* Sc5YN6 (#12): PET-MAD-S 1.6+D3(BJ) (machine-learned potential) ΔE_f -2.24 eV/atom
* Bi2RuTiO6 (#123): SevenNet-0 (machine-learned potential) lowest zone-centre optic mode frequency (negative when imaginary) -222.4 cm⁻¹
* CaBrCl (P2/m), +1.2% biaxial strain in the (001) plane: DFT (PBE) m_e* 0.69 m_e
* CuPt-ordered In0.5Ga0.5Sb (#160): r2SCAN meta-GGA average volume per atom 31.8 Å^3/atom
* WTiTe4, nanosheet: r2SCAN meta-GGA DOS near E_F (about ±0.2 eV) 0.499 states/eV per atom
* C54-TiSi2, +3% uniaxial strain along [001], other dimensions held: DFT (PBE) mean nearest-neighbor separation 2.593 Å, min. Si–1NN distance 2.583 Å, longest Si bond length in the first coordination shell 2.809 Å
* Ta2O5 (Pmmn), -2.25% uniaxial strain along [010]: HSE06@PBE calculated energy band gap 4.23 eV; vs lab value: unstrained Ta2O5 (phase not stated): band gap 4.0 eV
* Hg3AsSe4I, nanosheet, +0.5% biaxial strain in its plane: HSE06@PBE calculated energy band gap 2.71 eV
* Mg2Zn2STe3 (#6): HSE06@PBE calculated energy band gap 1.37 eV
* Nb3Co8Al (#160): r2SCAN meta-GGA DOS near E_F (about ±0.4 eV) 1.033 states/eV per atom, spin polarization around the Fermi energy -16.61 %, maximum site-projected spin moment 1.579 Bohr magnetons
* TiRuO3 (#161): r²SCANh calculated smallest valence-to-conduction band gap at the same k-point 1.260 eV
* CdCl2-type NiI2: rev-vdW-DF2 (remark: not the ground state) total magnetic moment per atom 0.66 μB/atom
* WZ InP: vdW-DF-cx average volume per atom 26.2 Å^3/atom; vs lab value: InP (F-43m): volume 25.03 Å³/atom (diffraction)
* Zr5C2N3 (#166): DFT (PBEsol) average volume per atom 12.2 Å^3/atom
* La2MoN2O2 (#187), at 10 GPa: DFT (PBEsol) DOS near E_F (about ±0.2 eV) 0.304 states/eV per atom, maximum site-projected spin moment 0.781 Bohr magnetons
* ReSSe (#186), at 4 GPa: PBE+D3(BJ) relative volume change -5.972 %